Simulation summary

B19 TiPt (Pmma) | BLYP | cell parameter a 4.711 angstrom | cell length b 2.811 angstrom | c-axis lattice parameter 4.955 angstrom [lab value: a = 4.59 Å (powder, X-ray diffraction, on the paper's own axes)]
monoclinic KYbW₂O₈ | AM05 | cell parameter a 10.715 angstrom | cell length b 10.344 angstrom | c-axis lattice parameter 7.486 angstrom | interaxial angle β 130.97 degrees
LiBa4Ga5Se12 (P-421c) | PBEsol | cell parameter a 13.564 angstrom | c-axis lattice parameter 6.472 angstrom [lab value: a = 13.591, c = 6.515 Å (93 K, diffraction)]
magnetoplumbite-type SrFe₁₂O₁₉ | r2SCAN+U | cell parameter a 5.901 angstrom | c-axis lattice parameter 23.041 angstrom [lab value: a = 5.864, c = 23.03 Å (M-type hexagonal ferrite)]
A15 Nb₃Pb | HSE06 | cell parameter a 5.327 angstrom [lab value: a = 5.27 Å (diffraction)]
ilmenite NiTiO3 (R-3) | BLYP | cell parameter a 5.107 angstrom | c-axis lattice parameter 14.040 angstrom [lab value: a = 5.031, c = 13.788 Å (ilmenite, 298 K)]
titanite (CaTiSiO₅) (C2/c) | r2SCAN | cell parameter a 6.574 angstrom | cell length b 8.697 angstrom | c-axis lattice parameter 7.038 angstrom | interaxial angle β 113.81 degrees
ZrI₃ (Pmmn) | r2SCAN-L | cell parameter a 6.682 angstrom | cell length b 13.088 angstrom | c-axis lattice parameter 7.565 angstrom [lab value: a = 6.679, b = 12.594, c = 7.292 Å (293 K, diffraction, on the paper's own axes)]
Na2IrO3 (C2/m) | PBE0 | cell parameter a 5.450 angstrom | cell length b 9.390 angstrom | c-axis lattice parameter 5.588 angstrom | interaxial angle β 109.32 degrees [lab value: a = 5.427, b = 9.395, c = 5.614 Å (monoclinic honeycomb, single crystal, x-ray diffraction, on the paper's own axes)]
ZnIn₂Te₄ (I4̄) | r2SCAN0 | cell parameter a 6.186 angstrom | c-axis lattice parameter 12.422 angstrom [lab value: a = 6.122, c = 12.24 Å (defect chalcopyrite, 298 K)]
FeB-type YNi | rVV10 | cell parameter a 7.115 angstrom | cell length b 4.195 angstrom | c-axis lattice parameter 5.479 angstrom [lab value: a = 7.156, b = 4.124, c = 5.515 Å (diffraction, on the paper's own axes)]
NaCl-type LaP | r2SCAN | cell parameter a 6.075 angstrom [lab value: a = 6.02 Å (cubic)]
hcp Tc | vdW-DF3-opt2 | cell parameter a 2.739 angstrom | c-axis lattice parameter 4.380 angstrom [lab value: a = 2.74, c = 4.399 Å (hcp, 293 K)]
CaCuP2O7 (P21/c) | r2SCAN+D4 | cell parameter a 5.209 angstrom | cell length b 8.007 angstrom | c-axis lattice parameter 13.195 angstrom | interaxial angle β 111.97 degrees
KInSe₂ (C2/c) | optB86b-vdW | cell parameter a 11.477 angstrom | cell length b 11.479 angstrom | c-axis lattice parameter 15.684 angstrom | interaxial angle β 100.52 degrees
ZrW2O8 (P213) | r2SCAN | cell parameter a 9.210 angstrom [lab value: a = 9.158 Å (cubic)]
NaCl-type ThS | vdW-DF-cx | cell parameter a 5.672 angstrom [lab value: a = 5.685 Å (NaCl type, 298 K)]
KOH (P2₁/c) | PBE | cell parameter a 5.881 angstrom | cell length b 4.001 angstrom | c-axis lattice parameter 8.063 angstrom | interaxial angle β 113.46 degrees [lab value: a = 5.947 Å (77 K, neutron powder diffraction, on the paper's own axes)]
SrAl2O4 (P21) | AM05 | cell parameter a 5.175 angstrom | cell length b 8.835 angstrom | c-axis lattice parameter 8.468 angstrom | interaxial angle β 93.59 degrees [lab value: a = 8.447, b = 8.816, c = 5.163 Å (diffraction, on the paper's own axes)]
CaBi₂ (Cmcm) | vdW-DF3-opt2 | cell parameter a 4.732 angstrom | cell length b 17.013 angstrom | c-axis lattice parameter 4.538 angstrom [lab value: a = 4.721, c = 4.619 Å (ZrSi2-type orthorhombic, 273 K, Cmcm setting, powder X-ray diffraction, on the paper's own axes)]
hercynite (FeAl₂O₄) | r2SCANh | cell parameter a 8.120 angstrom [lab value: a = 8.15 Å (hercynite, spinel, 298 K, X-ray diffraction)]
B1 KI | revPBE+D3 | cell parameter a 7.038 angstrom [lab value: a = 7.07 Å (rock-salt, 298 K)]
In4Se3 (Pnnm) | rev-vdW-DF2 | cell parameter a 12.414 angstrom | cell length b 15.318 angstrom | c-axis lattice parameter 4.148 angstrom [lab value: a = 12.308 Å (single crystal, single-crystal X-ray diffraction, on the paper's own axes)]
Sr2YbNbO6 (P21/c) | revPBE | cell parameter a 5.868 angstrom | cell length b 5.926 angstrom | c-axis lattice parameter 10.161 angstrom | interaxial angle β 125.05 degrees [lab value: a = 5.79, b = 5.817 Å (295 K, neutron powder diffraction, on the paper's own axes)]